Simulation summary

crystal  space group  case  expt.  method  computed bandgap energy [eV]
Mn2SeTe  P3m1, No. 156  on the lattice of Cd2SeTe  Mn2SeTe (alloy, P63mc): band gap = 2.7 eV (film, UV-visible optical transmission)  PBEsol+DMFT  1.89